First-principles data

[PET-OMAD-S (machine-learned potential)] barium lanthanum bismuth oxide (Ba₂LaBiO₆) (R3̄, #148): volume per atom = 17.0 Å³ per atom
[r2SCAN+D3(BJ)] ordered In₀.₂Al₀.₈P (R3m, #160), at 3 GPa: volume per atom = 20.6 Å³ per atom
[HSE06] cesium tin hydride (CsSnH) (P2₁/m, #11): volume per atom = 34.6 Å³ per atom
[TM] lanthanum yttrium copper oxide (LaYCu₂O₄) (P3̄m1, #164): volume per atom = 16.7 Å³ per atom
[AM05] magnesium thallium gallium nitride (Mg₆TlGaN) (F4̄3m, #216): volume per atom = 18.4 Å³ per atom
[r2SCAN] CaAuAl4Ge2 (R-3m): volume per atom = 20.3 Å³ per atom
[MACE-MPA-0+D3(BJ) (machine-learned potential)] BeO (P42/mnm): volume per atom = 7.1 Å³ per atom; vs observed: volume 6.97 Å³/atom (diffraction)
[r2SCAN+SOC] Y-Au-Li compound Y₄Au₃Li (P4/mmm, #123), +2.4% biaxial strain in the (001) plane: volume per atom = 24.3 Å³ per atom
[HSE06+D3(BJ)] Sn2ZrS3Se3 (P3m1), at 2 GPa: volume per atom = 21.9 Å³ per atom
[r2SCAN] Pd-Cd-Ag compound Pd₂Cd₅Ag (Cmmm, #65): volume per atom = 18.1 Å³ per atom
[r2SCAN+D3(BJ)] Ta-V-Al compound TaVAl (Imma, #74): volume per atom = 15.1 Å³ per atom
[r2SCAN] yttrium gallium phosphide (YGaP₂) (P4̄m2, #115): volume per atom = 25.6 Å³ per atom
[PBEsol] Ti-Ta-Ru compound TiTa₂Ru (Immm, #71): volume per atom = 16.0 Å³ per atom
[optPBE-vdW] Pt-Pd-Cd compound PtPdCd (C2/m, #12): volume per atom = 17.0 Å³ per atom
[EAM (force field)] Pt-Pd compound Pt₂Pd (I4/mmm, #139): volume per atom = 14.9 Å³ per atom
[WC] BaMnGa2Ge (P4/mmm), +1.2% biaxial strain in the (100) plane: volume per atom = 21.1 Å³ per atom